Computed values

Pd5Tl3(021) surface (Pmma, orthorhombic) by r²SCAN -> surface energy σ 1.00 J/m^2
FeB4O7 (Fdd2, orthorhombic) by r²SCAN+U -> E_f -2.44 eV atom⁻¹
ZnSiP2(010) surface (Pca21, orthorhombic) by r²SCAN -> ionization energy 5.75 eV
D019 WCo3 (P63/mmc), (20-21) surface by r²SCAN -> surface energy σ 2.99 J/m^2
LiSi2P3 (Cmc21, orthorhombic) by r²SCAN -> mass per unit volume 2.26 g cm⁻³, formation energy with respect to competing phases -5 meV per atom, cohesive energy of the solid 3.89 eV atom⁻¹
LuHfTaO6(201) surface (P212121, orthorhombic), against: GaAs by band alignment (HSE06, as a correction to r²SCAN) (remark: about 0.8 eV less on a face of like energy) -> ΔEc relative to GaAs (HSE06) 2.23 eV
Ca3La3RuPd5Sn3 (Amm2, orthorhombic) by r²SCAN -> mass per unit volume 7.23 g cm⁻³, formation energy with respect to competing phases 91 meV per atom, cohesive energy of the solid 4.38 eV atom⁻¹, DOS at EF 0.52 per eV per atom
SrHgSn2P2 (P-3m1, trigonal) by r²SCAN+rVV10 -> net spin moment 0.00 Bohr magnetons per atom
Bi12MoSb11Te35S (P1, triclinic) by r²SCAN+rVV10 (remark: the magnetic order is undecided) -> maximum magnetic moment on an individual atom 2.22 Bohr magnetons, spontaneous magnetization 0.02 T, magnetic energy difference ΔE = E_other − EFM (lowest-energy other order) 0.0 meV per magnetic atom
Ta2VO3(AsO4)3(001) surface (P-1, triclinic) by HSE06, as a correction to r²SCAN+rVV10 -> ionization energy I from DFT-HSE06 10.49 eV
Ni9Au2O13 (Cm) by r²SCAN -> maximum magnetic moment on an individual atom 1.63 Bohr magnetons, spontaneous magnetization 0.00 T, abs(P(EF)) 23 %, magnetic energy difference ΔE = E_other − EFM (lowest-energy other order) -61 meV per magnetic atom
Co2NbAl (I4/mmm, tetragonal) by r²SCAN -> atomic volume 13.1 Å^3/atom
Pd2B (P-3m1) by r²SCAN -> net spin moment 0.00 Bohr magnetons per atom
YSe (R3m) by r²SCAN -> mass per unit volume 5.76 g cm⁻³, formation energy with respect to competing phases 9 meV per atom, cohesive energy of the solid 5.33 eV atom⁻¹, DOS at EF 0.21 per eV per atom
YAgTe2 (P-421m, tetragonal) by r²SCAN -> modulus of rigidity 22 GPa, modulus of elasticity in tension 57 GPa
La4O4SeS2 (Amm2), (100) surface by HSE06, as a correction to r²SCAN+rVV10 (remark: a learned potential puts a cut that couldn't be used 0.10 J/m² lower) -> ionization energy I from DFT-HSE06 5.29 eV, HSE06 electron affinity of the most stable surface 2.12 eV
CaFe3O(PO4)3 (P21/m, monoclinic) by r²SCAN+U -> minimum swap energy ΔE_swap over pairs of unlike atoms 2.24 eV
Ag2HgSnSe3S (Cm, monoclinic) by G0W0 with spin-orbit coupling -> computed band gap 0.34 eV
Rb2CoTe3O12 (P4332) by r²SCAN+U -> K0 123 GPa
Cs2La2S3(0001) surface (R-3m, rhombohedral) by r²SCAN+rVV10 -> work function φ 2.61 eV
Sr4Zr3O10 (Pbca, orthorhombic), F substituting for O (FO) by a hydrogen-like model (on r²SCAN's band mass) (remark: a hydrogen-like estimate) -> HSE06 energy separation between the deepest defect level and the nearest band edge 0.01 eV, impurity donor depth below the bottom of the conduction band with the HSE06 hybrid functional 0.01 eV
rock-salt CaS by r²SCAN -> modulus of rigidity 43 GPa, modulus of elasticity in tension 105 GPa
La7PdTa7MoO32 (P1, triclinic) by r²SCAN -> K0 135 GPa
Ca3MgTeSe3 (P4/mmm, tetragonal), start: r²SCAN by GW (G₀W₀@r²SCAN) -> computed band gap 3.22 eV
Nb14S5 (Pnma, orthorhombic) by r²SCAN -> atomic volume 16.4 Å^3/atom; vs experimental value: volume = 16.24 Å³/atom (diffraction)
CsCuTeS7 (P-1, triclinic) by r²SCAN+rVV10 -> particle elongation (Gibbs–Wulff construction) 1.25, ECS flatness 1.19, relative area of the most exposed facet family in the Wulff construction 31 %, Wulff-averaged surface energy 0.15 J/m^2, E_f of a 5 nm nanoparticle -0.229 eV atom⁻¹, sphericity of the Wulff shape 0.88
Cs3Li2CuSeS2 (Pmmn, orthorhombic) by HSE06 -> computed smallest valence-to-conduction band separation at the same k-point 2.56 eV, computed fundamental gap including spin–orbit effects 2.52 eV
Ni2Sc2O7 (Fd-3m, cubic), ion: Cu, by: interstitial, directions: 1 by a search for hops corrected in HSE06 (with a learned potential, which alone relaxed some or all structures) -> HSE06-calculated migration energy Em of Cu_i along the easiest route 2.15 eV
CsSi3BP4 (Pbcm, orthorhombic) by HSE06 -> computed smallest valence-to-conduction band separation at the same k-point 2.03 eV, computed fundamental gap including spin–orbit effects 1.92 eV
KSc3Zr2S6 (P-3m1, trigonal) by r²SCAN -> modulus of rigidity 47 GPa, modulus of elasticity in tension 119 GPa
MoAlSi (Fdd2, orthorhombic) by r²SCAN+rVV10 -> K0 193 GPa
Ba7I2F12 (I4/mmm, tetragonal) by r²SCAN -> E_f -3.90 eV atom⁻¹